DFT results

AuTi$_{2}$ (I4/mmm) by DFT-HSE06 => electronic density of states near the Fermi level (within about 0.2 eV) 0.276 states/eV per atom, mean Fermi velocity ⟨v$_{F}$⟩ 5.837 10⁵ m/s
In$_{3}$Pd$_{2}$ (P$\bar{3}$m1), under uniaxial strain of +2% in the [11$\bar{2}$0] direction by HISS => electronic density of states near the Fermi level (within about 0.2 eV) 0.219 states/eV per atom, strain energy 2.662 meV per atom, tension-positive uniaxial stress 2.317 GPa
CuRhZrSc (F$\bar{4}$3m) by HISS => electronic density of states near the Fermi level (within about 0.2 eV) 0.524 states/eV per atom, mean Fermi velocity ⟨v$_{F}$⟩ 5.446 10⁵ m/s, Hill-averaged shear modulus G$_{H}$ 46.79 GPa, E$_{VRH}$ 126.4 GPa, elastic modulus C$_{11}$ 199.8 GPa, elastic modulus C$_{12}$ 111.4 GPa
AlMoNbTi (P4mm), shear strain of +3.6% between the [001] and [110] directions by DFT (LDA) => electronic density of states near the Fermi level (within about 0.2 eV) 0.472 states/eV per atom, mean Fermi velocity ⟨v$_{F}$⟩ 3.042 10⁵ m/s, strain energy 5.202 meV per atom, stress in shear 2.875 GPa
SrAgIn2 (R3m) by DFT-r2SCAN => electronic density of states near the Fermi level (within about 0.2 eV) 0.370 states/eV per atom, mean Fermi velocity ⟨v$_{F}$⟩ 7.616 10⁵ m/s, isotropically averaged Drude plasma energy 4.886 eV, in-plane Drude plasma frequency 5.253 eV, unscreened plasma frequency along c 4.051 eV, ρ$_{0λ}$ averaged over transport directions 18.48 10⁻¹⁶ Ω m²
ordered NbAs$_{0.25}$P$_{0.75}$ (Pmm2), (001) biaxial strain, ε = -4.5% by DFT-r2SCAN => electronic density of states near the Fermi level (within about 0.2 eV) 0.183 states/eV per atom, strain energy 79.06 meV per atom, avg. in-plane stress (+ = tension) -17.45 GPa
WC (Fm$\bar{3}$m) by r2SCAN+SOC => electronic density of states near the Fermi level (within about 0.2 eV) 0.518 states/eV per atom
TiSTe (P-6m2), at 1.5 GPa by DFT (LDA) => electronic density of states near the Fermi level (within about 0.2 eV) 0.904 states/eV per atom, maximum spin magnetic moment on a single atom 0.000 μB
Sr2Cu2HgO2Se2 (I4/mmm) by DFT-r2SCAN => electronic density of states near the Fermi level (within about 0.2 eV) 0.049 states/eV per atom
Sr2BaAl (P4mm) by r2SCAN-L => electronic density of states near the Fermi level (within about 0.2 eV) 0.840 states/eV per atom, mean Fermi velocity ⟨v$_{F}$⟩ 2.916 10⁵ m/s
Ni$_{6}$Ge$_{2}$Si (P$\bar{6}$2m) by DFT-PBEsol => electronic density of states near the Fermi level (within about 0.2 eV) 0.319 states/eV per atom
BiPb$_{2}$Be$_{2}$Sb$_{3}$ (C2) by DFT-PBEsol => electronic density of states near the Fermi level (within about 0.2 eV) 0.165 states/eV per atom
YCu2Al3 (P6/mmm), +1.5% shear strain between [0001] and [11-20] by r2SCAN+SOC => electronic density of states near the Fermi level (within about 0.2 eV) 0.234 states/eV per atom, strain energy 1.008 meV per atom, stress in shear 1.311 GPa
ZnLiRbF$_{6}$ (P312), using the RbLiHgF$_{6}$ cell parameters by r2SCAN+SOC (remark: doubtful: a missing or small moment may come from starting with too little spin, or none) => electronic density of states near the Fermi level (within about 0.2 eV) 1.210 states/eV per atom
MoN (Pm$\bar{3}$m) by DFT (LDA) => electronic density of states near the Fermi level (within about 0.2 eV) 0.379 states/eV per atom
Ag$_{3}$RuY$_{4}$ (P4/mmm) by r2SCAN+rVV10 => electronic density of states near the Fermi level (within about 0.2 eV) 0.682 states/eV per atom
RhZrTi$_{2}$ (P4/mmm) by vdW-DF3-opt2 => electronic density of states near the Fermi level (within about 0.2 eV) 1.078 states/eV per atom, mean Fermi velocity ⟨v$_{F}$⟩ 2.815 10⁵ m/s
GaPtBa (P6$_{3}$/mmc), using the SrPtGa cell parameters by MS2 => electronic density of states near the Fermi level (within about 0.2 eV) 0.594 states/eV per atom
AlCu$_{4}$Sc (F$\bar{4}$3m) by SCAN => electronic density of states near the Fermi level (within about 0.2 eV) 0.154 states/eV per atom
NiRu$_{2}$W (P4/mmm), under uniaxial strain of -1% in the [001] direction by r2SCAN-L => electronic density of states near the Fermi level (within about 0.2 eV) 0.601 states/eV per atom, mean Fermi velocity ⟨v$_{F}$⟩ 4.520 10⁵ m/s, strain energy 1.023 meV per atom, tension-positive uniaxial stress -2.200 GPa
MnLaSi (P4/nmm), using the LaMnGe cell parameters by PBEsol+SOC => electronic density of states near the Fermi level (within about 0.2 eV) 0.931 states/eV per atom, maximum spin magnetic moment on a single atom 1.756 μB, maximum on-site orbital magnetic moment (absolute value) 0.019 μB [experiment: MnLaSi (P4/nmm): ordered moment 3.27 μB (for Mn, at 1.4 K, by neutron diffraction, on a polycrystal)]
Al$_{2}$Ti$_{6}$C (P$\bar{6}$2m) by DFT-HSE06 => electronic density of states near the Fermi level (within about 0.2 eV) 0.410 states/eV per atom
AlZnCuY (R3m), using the CaCuZnAl cell parameters by DFT-HSE06 => electronic density of states near the Fermi level (within about 0.2 eV) 0.414 states/eV per atom, mean Fermi velocity ⟨v$_{F}$⟩ 6.337 10⁵ m/s
PtAl3 (Cmcm) by DFT-PBEsol => electronic density of states near the Fermi level (within about 0.2 eV) 0.282 states/eV per atom